1. Rh3Zn in I4/mmm: r2SCAN incompressibility 235 GPa
2. Sm2CoMnO6 in P21/c: r2SCAN+U incompressibility 183 GPa
3. triclinic C20H16Br2 in No. 2: r2SCAN+rVV10 incompressibility 12 GPa
4. monoclinic MoRu5 in No. 8: r2SCAN incompressibility 325 GPa
5. tetradymite (Bi14Te13S8) in No. 148: r2SCAN+rVV10 incompressibility 30 GPa
6. orthorhombic ZrTiMo in No. 74: r2SCAN incompressibility 146 GPa
7. Cs3SnPSe7 in P-1: r2SCAN+rVV10 incompressibility 14 GPa
8. monoclinic CaLa2HfO6 in No. 14: r2SCAN incompressibility 142 GPa
9. Hf6PtSe2 in P-62m: r2SCAN incompressibility 141 GPa
10. La9Al3N2 in P-3m1: r2SCAN incompressibility 48 GPa
11. orthorhombic Ca3Pt3Al in No. 63: r2SCAN incompressibility 77 GPa
12. Ti2Ga3Al3 in Pmmm: r2SCAN incompressibility 113 GPa
13. orthorhombic magnesium silicon nitride in No. 33: r2SCAN incompressibility 186 GPa; vs experiment: bulk modulus = 184 GPa (powder)
14. trigonal Mg3Sb2 (trimagnesium diantimonide) in No. 164: r2SCAN+rVV10 incompressibility 47 GPa; vs experiment: bulk modulus = 38 GPa (trigonal CaAl2Si2-type, 300 K, equation of state fit to powder XRD)
15. monoclinic Y4ZnSe2S in No. 10: r2SCAN incompressibility 75 GPa
16. monoclinic La2NiPtN in No. 11: r2SCAN incompressibility 100 GPa